TiMo2NbO8 in C2/m, No. 12 was studied in DFT (PBE) (remark: not the ground state), where its net spin moment equals 0.23 μB per atom.

Within SCAN, NaFeO2 in P4_12_12, No. 92 (initialized in the P212121 phase) (remark: not the ground state) is found to have a net spin moment of 1.25 μB per atom. Experimentally, NaFeO2 (R-3m) has a saturation moment per atom of 1.25 μB (in a saturating field, pulsed-field magnetization to 25 T).

Within DFT (PBE), Ni3Pt in Fm-3m, No. 225 is found to have a net spin moment of 0.50 μB per atom. As measured, Ni0.75Pt0.25 (alloy) has a saturation moment per atom of 0.44 μB.

TiHf2NbO8 in P2, No. 3 was studied in RPBE, where its net spin moment equals 0.07 μB per atom.

Within DFT-LDA, Au2CoAl in P3m1, No. 156 (at a pressure of 2.5 GPa) is found to have a net spin moment of 0.21 μB per atom.

Within DFT (PBE), La5Ni6Cd11 in Cmmm, No. 65 is found to have a net spin moment of 0.00 μB per atom.

Within DFT (r2SCAN), Ag2VAlO4 in Imma is found to have a net spin moment of 0.00 μB per atom.

Within PBE+U, AgCoSi2O6 in C2/c, No. 15 is found to have a net spin moment of 0.20 μB per atom.

Within PBE+D3(BJ), MoReS3Se in P3m1, No. 156 (+1.2% equibiaxial strain in (0001)) is found to have a net spin moment of 0.05 μB per atom.

SrCaRu2O6 in I-42m (-0.5% biaxial strain in the (001) plane) was studied in DFT (PBE), where its net spin moment equals 0.38 μB per atom.

Within PBE+U, Na3Li3CoO4 in P63mc is found to have a net spin moment of 0.27 μB per atom.

half-Heusler IrMnSb in F-43m (+0.75% biaxial strain in the (111) plane) was studied in WC, where its net spin moment equals 1.02 μB per atom. Experiment gives unstrained IrMnSb (C1_b half-Heusler, F-43m) a saturation moment per atom of 1.27 μB.

Na5NiSO2 in P4/mmm, No. 123 (-2% equibiaxial strain in (100)) was studied in DFT (PBE), where its net spin moment equals 0.11 μB per atom.

Within DFT (r2SCAN), NaMnTiO4 in Pnma, No. 62 is found to have a net spin moment of 0.00 μB per atom.

CoPt3Cu3 in Imm2, No. 44 (+0.75% equibiaxial strain in (001)) was studied in DFT (PBEsol), where its net spin moment equals 0.31 μB per atom.

Within RPBE, awaruite (Ni3Fe) is found to have a net spin moment of 1.23 μB per atom. In experiments on it, the saturation moment per atom is 1.2 μB (Cu3Au type, ordered, approximate).